First-principles data

H-phase Ti2AlC
functional: BLYP
longitudinal velocity of sound: 8.17 km/s
transverse acoustic velocity: 5.11 km/s
T_Debye: 688 K
measured: longitudinal speed of sound 8500 m/s (211 MAX phase), transverse speed of sound 5400 m/s (211 MAX phase), Debye temperature 746 K (211 MAX phase, calorimetric)

monoclinic ZrO2 (space group P21/c)
functional: vdW-DF2
bulk modulus: 179 GPa
measured: bulk modulus 159 GPa (powder, 298 K, synchrotron X-ray diffraction under hydrostatic pressure)

double perovskite Sr2YTaO6
functional: HSE
ion-clamped dielectric constant: 3.84

BaEr2ZnO5 (space group Pnma)
functional: LDA
remark: of the electrons alone, at long wavelengths
refractive index n: 2.15
optical birefringence: 0.0218

Ti2CS (space group P63/mmc)
functional: rev-vdW-DF2
cell volume per atom: 12.3 Å3/atom
measured: volume 12.49 Å³/atom (diffraction)

B3 BeS
functional: vdW-DF2
cell volume per atom: 15.0 Å3/atom

ilmenite NiTiO3 (space group R-3)
functional: optB88-vdW
cell volume per atom: 10.1 Å3/atom
measured: volume 10.08 Å³/atom (diffraction)

KIn(TeO3)2 (space group Pnma)
functional: r2SCAN0
cell volume per atom: 16.0 Å3/atom
measured: volume 16.01 Å³/atom (298 K, diffraction)

SmAlO3 perovskite
functional: revPBE
bulk modulus: 171 GPa
measured: bulk modulus 198 GPa (perovskite, isotropic aggregate)

CdCr2Se4 spinel
functional: PBE0
static dielectric constant κ: 11.0
measured: static permittivity 14.2 (spinel, 295 K)

filled skutterudite LaFe4Sb12
functional: vdW-DF-cx
spin magnetic moment of Fe: 0.27 Bohr magnetons

Cu3Au-type PdAu3
functional: HSE
cell volume per atom: 16.8 Å3/atom

strontianite (SrCO3) (space group Pnma)
functional: revPBE, Reuss's bound, as under hydrostatic pressure
bulk modulus: 48 GPa
measured: bulk modulus 58 GPa (strontianite, isothermal, pressure derivative assumed 4, DAC compression)

CuAs2O4 (space group P42/mbc)
functional: GGA-PBEsol
remark: the highest polar mode's
zone-centre transverse optical phonon frequency: 721 cm^-1

CdCl2-type NiI2
functional: PBE+D3
static dielectric constant κ: 14.3
measured: static permittivity 6.2 (along c, infrared reflectivity)

La3LuSe6 (space group Pnnm), geometry from r2SCAN plus rVV10 nonlocal correlation
functional: r2SCAN0
theoretical band gap Eg: 1.90 eV
measured: band gap 1.26 eV (powder, diffuse reflectance)

Zn3P2S8 (space group P-4n2)
functional: r2SCAN0
cell volume per atom: 21.4 Å3/atom
measured: volume 21.31 Å³/atom (diffraction)

Pt2B (space group P63/mmc)
functional: SCAN
length of lattice vector a: 2.910 Å
length of lattice vector c: 10.262 Å

WAl4 (space group Cm)
functional: SCAN
formation energy per atom: -0.16 eV/atom

α-Zn3P2
functional: GGA-PBEsol
formation energy per atom: -0.17 eV/atom
measured: formation enthalpy -38 kcal/mol (298 K)

Heusler Ni2VSn
functional: r²SCAN
cell volume per atom: 13.6 Å3/atom
measured: volume 13.74 Å³/atom (diffraction)

B35 FeGe
functional: optB88-vdW
cell volume per atom: 14.4 Å3/atom
measured: FeGe (P213): volume 12.89 Å³/atom (diffraction)

BaGd2ZnO5 (space group Pnma)
functional: PBE0
spin magnetic moment of Gd: 6.88 Bohr magnetons

Cs2Hg3I8 (space group Cm), on the r2SCAN+rVV10 structure
functional: r2SCANh
theoretical minimum direct band gap: 2.62 eV

cubic Laves phase TaCo2
functional: AM05
cell volume per atom: 12.2 Å3/atom
measured: volume 12.59 Å³/atom (diffraction)

D019 Mn3Ge
functional: r2SCAN+D4
cell volume per atom: 13.4 Å3/atom

Y3Fe5O12 garnet
functional: RPBE
bulk modulus: 133 GPa
measured: bulk modulus 161.5 GPa (garnet, single crystal, 296 K, from single-crystal stiffnesses)

monoclinic Cu2GeS3 (space group Cc)
functional: rev-vdW-DF2
theoretical band gap Eg: 0.11 eV
measured: band gap 1.59 eV (exciton photoluminescence)

B11 ZrAg
functional: LAK
length of lattice vector a: 3.543 Å
length of lattice vector c: 6.818 Å
measured: a = 3.471, c = 6.603 Å (B11)

SrIn2As2 (space group P63/mmc)
functional: optB86b-vdW
G_iso: 29.1 GPa
isotropic Young's modulus: 72.3 GPa
polycrystalline Poisson's ratio ν: 0.244
elastic modulus C11: 87.8 GPa
elastic modulus C12: 25.9 GPa
elastic modulus C13: 27.5 GPa

YNiC2 (space group Amm2)
functional: vdW-DF2
longitudinal velocity of sound: 6.55 km/s
transverse acoustic velocity: 3.76 km/s
T_Debye: 524 K
measured: YNiC2 (Cm): Debye temperature 620 K (polycrystal, calorimetric, relaxation calorimetry)

Rh2O3 (space group R-3c)
functional: r²SCAN
length of lattice vector a: 5.139 Å
length of lattice vector c: 13.879 Å
measured: a = 5.108, c = 13.87 Å (corundum, low-temperature modification)